- cobalt telluride (CoTe) in P6$_{3}$/mmc, hexagonal: r²SCAN N(E) within ~0.2 eV of E$_{F}$ 0.724 states/eV per atom, mean Fermi velocity ⟨v$_{F}$⟩ 3.604 10⁵ m/s
- Mo-Ru-Al compound MoRu$_{2}$Al in Fm$\bar{3}$m, cubic: GGA-PBEsol (remark: doubtful: the average over energy may be far from the value at the Fermi level itself, and can even change the other way) N(E) within ~0.2 eV of E$_{F}$ 1.115 states/eV per atom
- Ti$_{3}$CN$_{2}$ in P$\bar{3}$m1, trigonal, constrained to the Hf$_{3}$CN$_{2}$ lattice: PBEsol+SOC N(E) within ~0.2 eV of E$_{F}$ 0.496 states/eV per atom
- hcp Re in P6$_{3}$/mmc, hexagonal, (0001)-plane biaxial strain: -1.2%: revPBE N(E) within ~0.2 eV of E$_{F}$ 0.741 states/eV per atom
- Au-Pd-Cu-Sn compound AuPd$_{2}$CuSn$_{2}$ in P$\bar{3}$m1, trigonal: GGA-PBE N(E) within ~0.2 eV of E$_{F}$ 0.265 states/eV per atom
- Ru-Rh-Al compound RuRhAl$_{2}$ in P4/mmm, tetragonal: GGA-PBEsol N(E) within ~0.2 eV of E$_{F}$ 0.405 states/eV per atom, mean Fermi velocity ⟨v$_{F}$⟩ 5.638 10⁵ m/s, Hill-averaged shear modulus G$_{H}$ 122.6 GPa, polycrystalline Young's modulus (Hill) 309.6 GPa, elastic stiffness constant C$_{11}$ 380.9 GPa, elastic stiffness constant C$_{12}$ 130.8 GPa
- Hf2NbCN2 in P3m1: GGA-PBE N(E) within ~0.2 eV of E$_{F}$ 0.291 states/eV per atom
- TaTiMo in P3m1: GGA-PBE N(E) within ~0.2 eV of E$_{F}$ 1.121 states/eV per atom
- body-centered cubic W, (001)-plane biaxial strain: -2%: GGA-PBEsol N(E) within ~0.2 eV of E$_{F}$ 0.462 states/eV per atom, mean Fermi velocity ⟨v$_{F}$⟩ 8.480 10⁵ m/s, isotropically averaged Drude plasma energy 8.142 eV, basal-plane Drude plasma energy ħω_p 8.210 eV, Drude plasma frequency for light polarized along c 8.002 eV, (ρλ)_avg over directions 7.314 10⁻¹⁶ Ω m²; vs experimental value: W (Im-3m): product of resistivity and mean free path = 10.1 10⁻¹⁶ Ω m² (film, by Fuchs' model, Fuchs-Sondheimer fit of resistivity against thickness); unstrained W (Im-3m): plasma energy = 7 eV (infrared surface-wave interferometry), plasma energy = 6.4 eV, plasma energy = 6.2 eV (295 K, Drude fit)
- hafnium titanium carbide (Hf$_{2}$TiC$_{3}$) in P$\bar{3}$m1, trigonal: LDA N(E) within ~0.2 eV of E$_{F}$ 0.148 states/eV per atom
- Heusler ZrCu2Al in Fm-3m: PW91 N(E) within ~0.2 eV of E$_{F}$ 0.324 states/eV per atom, mean Fermi velocity ⟨v$_{F}$⟩ 6.985 10⁵ m/s
- ScAu2Al in Fm-3m: LDA N(E) within ~0.2 eV of E$_{F}$ 0.439 states/eV per atom, mean Fermi velocity ⟨v$_{F}$⟩ 7.021 10⁵ m/s
- D022 TiAl3 in I4/mmm, +2% uniaxial strain along [110]: GGA-PBEsol N(E) within ~0.2 eV of E$_{F}$ 0.465 states/eV per atom, mean Fermi velocity ⟨v$_{F}$⟩ 4.386 10⁵ m/s, isotropically averaged Drude plasma energy 4.168 eV, (ρλ)_avg over directions 14.28 10⁻¹⁶ Ω m², energy difference ΔE with respect to the unstrained lattice 4.893 meV per atom, axial stress under uniaxial loading (tensile positive) 4.978 GPa
- Ti-Au-Al compound TiAu$_{2}$Al in Fm$\bar{3}$m, cubic, constrained to the TiCu$_{2}$Al lattice: GGA-PBEsol N(E) within ~0.2 eV of E$_{F}$ 0.477 states/eV per atom, mean Fermi velocity ⟨v$_{F}$⟩ 5.328 10⁵ m/s
- cadmium selenide (CdSe) in Fm$\bar{3}$m, cubic: AM05 (remark: doubtful) N(E) within ~0.2 eV of E$_{F}$ 0.192 states/eV per atom
- C54 TiSi$_{2}$, under uniaxial strain of +1.5% in the [010] direction, other dimensions fixed: GGA-PBEsol N(E) within ~0.2 eV of E$_{F}$ 0.368 states/eV per atom, isotropically averaged Drude plasma energy 5.134 eV, (ρλ)_avg over directions 12.13 10⁻¹⁶ Ω m², energy difference ΔE with respect to the unstrained lattice 3.149 meV per atom, axial stress under uniaxial loading (tensile positive) 4.726 GPa; vs experimental value: unstrained TiSi2 (Fddd): plasma energy = 4.2 eV (Drude fit to optical constants)
- Hf-Au-Al compound HfAu$_{2}$Al in Fm$\bar{3}$m, cubic: LDA N(E) within ~0.2 eV of E$_{F}$ 0.304 states/eV per atom
- La-In compound LaIn$_{3}$ in Pm$\bar{3}$m, cubic: LDA (remark: doubtful) N(E) within ~0.2 eV of E$_{F}$ 0.562 states/eV per atom, mean Fermi velocity ⟨v$_{F}$⟩ 4.732 10⁵ m/s
- Ag-In compound AgIn in P$\bar{3}$m1, trigonal: LDA (remark: doubtful) N(E) within ~0.2 eV of E$_{F}$ 0.296 states/eV per atom, mean Fermi velocity ⟨v$_{F}$⟩ 10.31 10⁵ m/s
- Ti-Ag-Ir-Al compound TiAgIrAl in F$\bar{4}$3m, cubic: WC N(E) within ~0.2 eV of E$_{F}$ 0.850 states/eV per atom, mean Fermi velocity ⟨v$_{F}$⟩ 2.767 10⁵ m/s
- Heusler SnNi$_{2}$Mg: r²SCAN+SOC N(E) within ~0.2 eV of E$_{F}$ 0.478 states/eV per atom, mean Fermi velocity ⟨v$_{F}$⟩ 6.692 10⁵ m/s
- Ru-Al compound RuAl in P$\bar{6}$m2, hexagonal: WC N(E) within ~0.2 eV of E$_{F}$ 0.549 states/eV per atom, mean Fermi velocity ⟨v$_{F}$⟩ 6.075 10⁵ m/s, isotropically averaged Drude plasma energy 7.245 eV, basal-plane Drude plasma energy ħω_p 5.217 eV, Drude plasma frequency for light polarized along c 10.15 eV, (ρλ)_avg over directions 7.848 10⁻¹⁶ Ω m²
- hafnium niobium carbide (HfNbC$_{2}$) in P$\bar{6}$m2, hexagonal: GGA-PBEsol N(E) within ~0.2 eV of E$_{F}$ 0.689 states/eV per atom, mean Fermi velocity ⟨v$_{F}$⟩ 3.078 10⁵ m/s, elastic stiffness constant C$_{11}$ 428.5 GPa, elastic stiffness constant C$_{12}$ 138.1 GPa, elastic stiffness constant C$_{13}$ 118.8 GPa, elastic stiffness constant C$_{33}$ 640.6 GPa
- hcp Ag in P6$_{3}$/mmc, hexagonal: MS2 N(E) within ~0.2 eV of E$_{F}$ 0.281 states/eV per atom
- fcc Pb: r²SCAN N(E) within ~0.2 eV of E$_{F}$ 0.482 states/eV per atom, mean Fermi velocity ⟨v$_{F}$⟩ 14.66 10⁵ m/s
- Ti-Mo compound TiMo$_{2}$ in P$\bar{3}$m1, trigonal: GGA-PBE N(E) within ~0.2 eV of E$_{F}$ 1.065 states/eV per atom, mean Fermi velocity ⟨v$_{F}$⟩ 3.880 10⁵ m/s
- CsCl-type AgMg: GGA-PBEsol N(E) within ~0.2 eV of E$_{F}$ 0.280 states/eV per atom, mean Fermi velocity ⟨v$_{F}$⟩ 12.71 10⁵ m/s, isotropically averaged Drude plasma energy 8.504 eV, (ρλ)_avg over directions 9.107 10⁻¹⁶ Ω m²
- SrAg2Ge2 in I4/mmm: r²SCAN N(E) within ~0.2 eV of E$_{F}$ 0.293 states/eV per atom
- Ta-Zn compound TaZn$_{2}$ in Fd$\bar{3}$m, cubic: GGA-PBE N(E) within ~0.2 eV of E$_{F}$ 0.402 states/eV per atom
- calcium nickel arsenide (CaNi$_{2}$As$_{2}$) in I4/mmm, tetragonal: revTPSS N(E) within ~0.2 eV of E$_{F}$ 0.478 states/eV per atom
- tungsten nitride (W$_{2}$N) in I4$_{1}$/amd, tetragonal: revPBE N(E) within ~0.2 eV of E$_{F}$ 0.569 states/eV per atom
- NaCl-type SnAs, under uniaxial strain of +2% in the [001] direction, other dimensions fixed: PBEsol+SOC N(E) within ~0.2 eV of E$_{F}$ 0.319 states/eV per atom, mean Fermi velocity ⟨v$_{F}$⟩ 14.58 10⁵ m/s